Simulation summary

formula  symmetry  method  remark  atomic volume [Å³/atom]  measured
BaPt  P63/mmc, No. 194  PBEsol  -  29.5  volume 30.01 Å³/atom (293 K, diffraction)
TiS3  P21/m, No. 11  r²SCAN+D3(BJ)  -  18.4  volume 18.12 Å³/atom (293 K, diffraction)
BaAgAsTe3  P21/m, No. 11  HSE06  -  31.3  -
GaSe  Amm2, No. 38  rev-vdW-DF2  -  24.9  GaSe (P63/mmc): volume 24.13 Å³/atom (diffraction)
BaSrAg6In  P3m1, No. 156  HSE06  -  24.8  -
K2NbCl2Br4  C2/m, No. 12  PET-OMAD-S (machine-learned potential)  -  29.2  -
MnCuIn2  P4/mmm, No. 123  HSE06  doubtful: it relaxed to a cell whose proportions differ from the given one's by over 8%  18.7  -
Nb2MoSiGe  Pmc21, No. 26  HSE06  -  15.6  -
Pt5Ag  Pm  PBEsol  -  15.3  -
AuCu6Ga  Amm2, No. 38  PET-MAD-S 1.6 (machine-learned potential)  -  12.7  -
RbGeF2Cl  P21/m, No. 11  PBEsol  -  23.2  -
MnFe11Pt4Pd2Ni2  I4mm, No. 107  r2SCAN  -  13.1  -
Tl2ZnSnSe4  I-42m, No. 121  HSE06  -  28.1  -
Ta8NiPt3  P422  vdW-DF-cx  -  16.9  -
Sc6Sn2Si  P-62m, No. 189  r2SCAN  -  22.5  -
Cu2InSeS2  Cc, No. 9  r²SCAN+D3(BJ)-ATM  -  20.6  -